Simulation summary

With r²SCAN, we obtain for Cu₄SSeTe₂ in P3m1 (remark: without LO-TO splitting) a maximum zone-center phonon frequency (no LO-TO splitting) of 269 cm⁻¹.
Calculations on Ti2VSi3 in Amm2 (at 8 GPa) with r²SCAN (remark: without LO-TO splitting) yield a maximum zone-center phonon frequency (no LO-TO splitting) of 444 cm⁻¹.
With rVV10, we obtain for HI₂La in R3m (remark: without LO-TO splitting) a maximum zone-center phonon frequency (no LO-TO splitting) of 869 cm⁻¹.
Calculations on LuHBr2 in P63/mmc with r²SCAN+D3(BJ) (remark: without LO-TO splitting) yield a maximum zone-center phonon frequency (no LO-TO splitting) of 1171 cm⁻¹.
With GGA-PBEsol, we obtain for ZnSiO3 in Pm-3m (remark: without LO-TO splitting) a maximum zone-center phonon frequency (no LO-TO splitting) of 836 cm⁻¹.
Calculations on InZr₃ in P6₃/mmc with GGA-PBEsol (remark: without LO-TO splitting) yield a maximum zone-center phonon frequency (no LO-TO splitting) of 202 cm⁻¹.
With GGA-PBEsol, we obtain for Cd₄Se₂Te₃Zn in Imm2 (remark: without LO-TO splitting) a maximum zone-center phonon frequency (no LO-TO splitting) of 187 cm⁻¹.
With GGA-PBEsol, we obtain for As₂Nb₃SiZr₃ in P-62m (remark: without LO-TO splitting) a maximum zone-center phonon frequency (no LO-TO splitting) of 433 cm⁻¹.
In the lab, CdCO3 (R-3c) at ambient pressure shows a highest zone-centre phonon of 1393 cm⁻¹ (powder, Raman at ambient conditions). With GGA-PBEsol, we obtain for calcite-type cadmium(II) carbonate (at 4.5 GPa) (remark: without LO-TO splitting) a maximum zone-center phonon frequency (no LO-TO splitting) of 1417 cm⁻¹.
With SevenNet-l3i5 (machine-learned potential), we obtain for AlBiMg₂O₆ in R3 (remark: without LO-TO splitting) a maximum zone-center phonon frequency (no LO-TO splitting) of 632 cm⁻¹.
With GGA-PBEsol, we obtain for Ba₂LaO₆Ru in R-3 (+2% uniaxial strain along [0001]) (remark: not the ground state; without LO-TO splitting) a maximum zone-center phonon frequency (no LO-TO splitting) of 730 cm⁻¹.
Calculations on RhNiCu in P3m1 with MACE-MPA-0 (machine-learned potential) (remark: without LO-TO splitting) yield a maximum zone-center phonon frequency (no LO-TO splitting) of 236 cm⁻¹.
With r²SCAN, we obtain for GeMg₄Se₅ in I4/m (remark: doubtful: the cell's symmetry or starting geometry may have kept it from a lower structure; without LO-TO splitting) a maximum zone-center phonon frequency (no LO-TO splitting) of 235 cm⁻¹.
With GGA-PBEsol, we obtain for Ge₄SeSn₂Te₅ in P3m1 (remark: without LO-TO splitting) a maximum zone-center phonon frequency (no LO-TO splitting) of 169 cm⁻¹.
With PET-MAD-S 1.6 (machine-learned potential), we obtain for TiTaNbIr in F-43m (-1.5% biaxial strain in the (001) plane) (remark: without LO-TO splitting) a maximum zone-center phonon frequency (no LO-TO splitting) of 243 cm⁻¹.
Calculations on scandium orthotantalate (ScTaO₄) in I-4m2 (-1.5% uniaxial strain along [001]) with DFT-LDA (remark: without LO-TO splitting) yield a maximum zone-center phonon frequency (no LO-TO splitting) of 698 cm⁻¹.
With MACE-MPA-0+D3(BJ) (machine-learned potential), we obtain for BeCd₂O₃ in Imm2 (remark: without LO-TO splitting) a maximum zone-center phonon frequency (no LO-TO splitting) of 726 cm⁻¹.
Calculations on S₃SiTl in P-31m (+1.5% biaxial strain in the (0001) plane) with PET-OMAD-S+D3(BJ) (machine-learned potential) (remark: without LO-TO splitting) yield a maximum zone-center phonon frequency (no LO-TO splitting) of 533 cm⁻¹.
Calculations on AsB₂N in P-4m2 (at 4 GPa) with DFT-LDA (remark: without LO-TO splitting) yield a maximum zone-center phonon frequency (no LO-TO splitting) of 862 cm⁻¹.
Calculations on RuPt5 in Cmmm (on the lattice of RuIr5) with MACE-MPA-0 (machine-learned potential) (remark: without LO-TO splitting) yield a maximum zone-center phonon frequency (no LO-TO splitting) of 217 cm⁻¹.
Calculations on IrTa₂Ti in Fm-3m with rVV10 (remark: without LO-TO splitting) yield a maximum zone-center phonon frequency (no LO-TO splitting) of 262 cm⁻¹.
With SevenNet-0 (machine-learned potential), we obtain for AgNi₃ in Pm-3m (on the lattice of Ni3In) (remark: without LO-TO splitting) a maximum zone-center phonon frequency (no LO-TO splitting) of 190 cm⁻¹.
Calculations on LiCu2BiS4 in I-42m with SevenNet-0 (machine-learned potential) (remark: without LO-TO splitting) yield a maximum zone-center phonon frequency (no LO-TO splitting) of 323 cm⁻¹.
Calculations on CoPt₄ in I4/m with GGA-PBEsol (remark: without LO-TO splitting) yield a maximum zone-center phonon frequency (no LO-TO splitting) of 187 cm⁻¹.
Calculations on LiCu3SSe in P3m1 with GGA-PBEsol (remark: without LO-TO splitting) yield a maximum zone-center phonon frequency (no LO-TO splitting) of 421 cm⁻¹.
Calculations on SnGeO4 in I-4m2 (+2% biaxial strain in the (001) plane) with r²SCAN (remark: without LO-TO splitting) yield a maximum zone-center phonon frequency (no LO-TO splitting) of 767 cm⁻¹.
Calculations on CdPbS₃Sn in P3m1 with GGA-PBEsol (remark: without LO-TO splitting) yield a maximum zone-center phonon frequency (no LO-TO splitting) of 242 cm⁻¹.
In experiments on Sn (β-Sn, I41/amd), the highest zone-centre phonon is 126.6 cm⁻¹ (Γ5 mode, zero-pressure value of fit to pressure data, Raman spectroscopy). With SevenNet-l3i5 (machine-learned potential), we obtain for β-elemental tin in I4₁/amd (+1.5% uniaxial strain along [100], other dimensions held) (remark: without LO-TO splitting) a maximum zone-center phonon frequency (no LO-TO splitting) of 101 cm⁻¹.
Calculations on Sr2IrRuFe2Sn4 in C222 with r²SCAN (remark: doubtful; without LO-TO splitting) yield a maximum zone-center phonon frequency (no LO-TO splitting) of 215 cm⁻¹.
Calculations on CoO₈S₂Sr in C2/m with GGA-PBEsol (remark: without LO-TO splitting) yield a maximum zone-center phonon frequency (no LO-TO splitting) of 1181 cm⁻¹.
Calculations on Au₂Nb₃Ta in Amm2 (on the lattice of TaMo3Au2) with GGA-PBEsol (remark: without LO-TO splitting) yield a maximum zone-center phonon frequency (no LO-TO splitting) of 258 cm⁻¹.
Calculations on Ge₂HfO₈Sn in I-4 with r²SCAN (remark: without LO-TO splitting) yield a maximum zone-center phonon frequency (no LO-TO splitting) of 798 cm⁻¹.